Simulation summary

crystal & symmetry & case & method & result & expt. \\
\hline
CuAsSe$_2$ & Pnma & - & HSE06 hybrid DFT & computed minimum direct band gap 0.93 eV & - \\
strontium rhodium silicide (SrRh$_2$Si$_2$) & I4/mmm & - & r2SCAN meta-GGA & calculated density 6.46 g/cc; energy above the lowest-energy combination of other phases -108 meV/atom; cohesive energy of the solid 5.39 eV/atom; density of states at the Fermi energy 0.26 per eV per atom & - \\
Be$_5$CO$_5$ & Pmn2$_1$ & - & r2SCAN meta-GGA & calculated density 2.79 g/cc; energy above the lowest-energy combination of other phases 85 meV/atom; cohesive energy of the solid 6.33 eV/atom; density of states at the Fermi energy 0.00 per eV per atom & - \\
barium copper oxide (BaCu$_2$O$_2$) & I4$_1$/amd & - & r²SCAN+U & V/N 16.4 Å^3/atom & volume 16.48 Å³/atom (diffraction) \\
Li$_4$C$_4$Bi & R$\bar{3}$m & spin-orbit: if heavy & Eliashberg theory (on r²SCAN's linear response, with PBEsol's spin-orbit correction) & T$_c$ from the isotropic Eliashberg equations using r2SCAN with any SOC correction applied 1.1 K; r2SCAN superconducting critical temperature from the anisotropic Eliashberg equations with any spin–orbit coupling (SOC) correction applied 1.1 K; λ$_{ep}$ (r2SCAN, with any SOC correction) 0.42; α²F-weighted log-average phonon energy from r2SCAN, including any correction for SOC 60.0 meV; Sommerfeld coefficient γ (r2SCAN, SOC-corrected where applicable) 2.67 mJ/(mol K²); London magnetic penetration depth of the defect-free crystal (r2SCAN plus any SOC correction) 68 nm & - \\
hafnium zirconium oxide (Hf$_3$ZrO$_8$) & P$\bar{1}$ & - & r2SCAN meta-GGA & electronic contribution to the dielectric constant 4.82; minimum optical vibrational frequency 86 cm-1; highest optical phonon frequency for q → 0 including the nonanalytic term 784 cm-1 & - \\
strontium copper oxide (SrCu$_{10}$O$_6$) & P2$_1$/c & - & r²SCAN+U & bulk modulus B 91 GPa & - \\
MoB$_2$Te$_4$ & P$\bar{6}$m2 & - & r²SCAN+rVV10 & bulk modulus B 41 GPa & - \\
gallium aluminum nitride (GaAl$_4$N$_5$) & Imm2 & temperature: 300, grain: 20 & r2SCAN meta-GGA & c-axis lattice thermal conductivity at room temperature from the Boltzmann transport equation with r2SCAN 110.73 W/m-K & - \\
ZnAlBO$_4$ & Pnma & - & DFT (PBEsol) & magnetization M 0.00 μB per atom & - \\
YGeAsO$_6$ & P312 & - & r2SCAN meta-GGA & magnetization M 0.00 μB per atom & - \\
SrFeP2O7 & P21/c & - & PBEsol, on the structure from r²SCAN+U, of the electrons alone, at long wavelengths & index of refraction (GGA-PBEsol) 1.827 & - \\